Computed values

According to r²SCAN, SnNi2Sr2Si3 in Cm, monoclinic (uniaxial [100] strain of +0.75%) has an electronic density of states near the Fermi level (within about 0.4 eV) of 0.422 states/eV per atom, an energy relative to the unstrained structure of 0.351 meV atom⁻¹ and an applied uniaxial stress (σ > 0 for tension) of 0.730 GPa.
According to DFT-LDA, CdCoRhTi in I-4m2, tetragonal (same cell size and shape as TiRhCoIn) has an electronic density of states near the Fermi level (within about 0.4 eV) of 0.518 states/eV per atom.
According to rev-vdW-DF2, Hf4TiSe5Te5 in P3m1 (-0.75% uniaxial strain along [1-100]) has an electronic density of states near the Fermi level (within about 0.4 eV) of 0.331 states/eV per atom, an energy relative to the unstrained structure of 0.478 meV atom⁻¹ and an applied uniaxial stress (σ > 0 for tension) of -0.661 GPa.
At the vdW-DF3-opt2 level, Sn2Pt3S5Se5 in P3m1 (at 8 GPa) shows an electronic density of states near the Fermi level (within about 0.4 eV) of 0.190 states/eV per atom.
At the BLYP level, Sn2Mn3 in Pnma, orthorhombic (sheared by +5.4% between the [100] and [010] axes) shows an electronic density of states near the Fermi level (within about 0.4 eV) of 0.910 states/eV per atom, a spin polarization near E_F of -7.59 % and a largest on-site spin moment of 2.541 μ_B. Measurements on unstrained Sn2Mn3 (Pnma) find an ordered moment of 3 μB (powder, for Mn, neutron diffraction at low temperature).
According to r²SCAN, Sn3Cu2AuPd6 in Pmmm, orthorhombic (-0.75% (010) biaxial strain) has an electronic density of states near the Fermi level (within about 0.4 eV) of 0.432 states/eV per atom, an energy relative to the unstrained structure of 0.799 meV atom⁻¹ and an average in-plane normal stress (+ tensile, − compressive) of -1.038 GPa.
According to MS0, Sn2Nb in Fddd, orthorhombic (at p = 4 GPa) has an electronic density of states near the Fermi level (within about 0.4 eV) of 0.493 states/eV per atom.
At the r²SCAN level, SnCu2Te3 in Cmc21, orthorhombic (+1% (001) biaxial strain) shows an electronic density of states near the Fermi level (within about 0.4 eV) of 0.258 states/eV per atom, an energy relative to the unstrained structure of 1.705 meV atom⁻¹ and an average in-plane normal stress (+ tensile, − compressive) of 1.032 GPa.
According to GGA-PBEsol, NiRuIrSi3 in Pm, monoclinic has an electronic density of states near the Fermi level (within about 0.4 eV) of 0.417 states/eV per atom.
At the GGA-PBEsol level, Cd7Ir3 in Im-3m, cubic shows an electronic density of states near the Fermi level (within about 0.4 eV) of 0.500 states/eV per atom.
At the HISS+SOC level, Ir2PtCoGe2Si6 in Pm, monoclinic shows an electronic density of states near the Fermi level (within about 0.4 eV) of 0.215 states/eV per atom.
At the r²SCAN level, La2Pt8P in Amm2 (+0.8% uniaxial strain along [100]) shows an electronic density of states near the Fermi level (within about 0.4 eV) of 0.434 states/eV per atom, an energy relative to the unstrained structure of 0.728 meV atom⁻¹ and an applied uniaxial stress (σ > 0 for tension) of 1.577 GPa.
According to DFT-LDA, Nb2SSeTe2 in P3m1 (+1% biaxial strain in the (0001) plane) has an electronic density of states near the Fermi level (within about 0.4 eV) of 0.772 states/eV per atom.
At the mBEEF level, VNb3As4Te4 in C2, monoclinic (at p = 8 GPa) shows an electronic density of states near the Fermi level (within about 0.4 eV) of 0.478 states/eV per atom, a spin polarization near E_F of 27.06 % and a largest on-site spin moment of 2.005 μ_B.
According to vdW-DF2, TiSc3N2 in P63/mmc, hexagonal (at p = 6 GPa) has an electronic density of states near the Fermi level (within about 0.4 eV) of 0.740 states/eV per atom.
According to SOGGA, CGe11Si2 in R3m, rhombohedral has an electronic density of states near the Fermi level (within about 0.4 eV) of 0.076 states/eV per atom.